Calculated properties

Within mBJ, SnPb2O6 (tin lead oxide) in C2/m (remark: doubtful) is found to have a hole mass (harmonic mean over directions) of 2.422 m_e.
Ge1 Si3 in P2/m (biaxial ε_∥ = -2.4%, (100) plane) was studied in PBEsol (remark: without LO-TO splitting), where its highest zone-center phonon equals 510 cm⁻¹. In experiments on Si0.75Ge0.25 (diamond-type random alloy, Fd-3m), the highest zone-centre phonon is 502 cm⁻¹ (film, 300 K, Raman scattering).
CdSc2O4 in Fd-3m (on the lattice of CdGa2O4) was studied in MACE-MPA-0 (machine-learned potential), where its lowest optical phonon at the zone centre (negative if imaginary) equals 92.69 cm⁻¹.
MgTiO3 (magnesium titanium oxide) in Pm-3m was studied in SevenNet-l3i5 (machine-learned potential), where its longitudinal speed of sound in a polycrystal equals 9.156 km/s, its transverse speed of sound in a polycrystal equals 4.853 km/s and its elastic Debye temperature equals 718.7 K. In experiments on MgTiO3 (R-3), the Debye temperature is 687 K (from elastic constants, from the density and sound velocities measured by Liebermann). In experiments on MgTiO3 (ilmenite structure, R-3), the longitudinal speed of sound is 8.38 km/s (polycrystal) and the transverse speed of sound is 4.49 km/s (polycrystal).
Within PET-OMat-S (machine-learned potential), K3Cd2Cl7 in I4/mmm is found to have a volume of 30.2 Å³ per atom.
Co3Ni3Cd2N2 in P4mm was studied in HSE06, where its computed band gap equals 0.00 eV.
Within PET-OMat-S+D3(BJ) (machine-learned potential), Mg6 S1 Se3 Te2 in P3m1 (remark: without LO-TO splitting) is found to have a highest zone-center phonon of 381 cm⁻¹.
In2GaSb3 (indium gallium antimonide) in P3m1 was studied in MACE-MPA-0 (machine-learned potential), where its bulk modulus equals 43 GPa.
Within PW91, the Ni-Ta compound Ni3Ta in I4/mmm (lattice fixed to that of Ni3Fe) is found to have a magnetic moment of 0.00 μB per atom.
the Nb-Sn compound NbSn2 in Fddd (+2.4% [001] uniaxial strain, lateral dimensions fixed) was studied in vdW-DF2, where its computed band gap equals 0.00 eV. When unstrained NbSn2 (Fddd) is measured, the band gap is 0 eV (a metal, no gap).
Within SCAN, Mg4 S1 Se1 Te2 in P-42m is found to have a computed band gap of 2.26 eV.
Within MACE-MPA-0 (machine-learned potential), CdHgS2 in P-4m2 (-1% uniaxial strain along [110]) is found to have an energy relative to the unstrained cell of 0.170 meV/atom and a uniaxial stress, positive in tension of -0.200 GPa.
Within LDA (VWN), ZnTe in F-43m is found to have an electron effective mass of 0.06 electron masses. In the lab, it shows an electron mass of 0.13 m_e.
Li2TaNbO6 (lithium tantalum niobium oxide) in R3 (biaxial ε_∥ = -1.6%, (0001) plane) was studied in PBEsol0, where its computed band gap equals 5.77 eV.
Within r2SCAN, the Th-Rh compound ThRh2 in P63/mmc (under 6 GPa) (remark: without LO-TO splitting) is found to have a highest zone-center phonon of 160 cm⁻¹.
Ta6O (tantalum oxide) in C2/m (biaxial ε_∥ = -3%, (001) plane) was studied in PBE, where its density of states within about 0.2 eV of the Fermi level equals 0.513 states/eV per atom.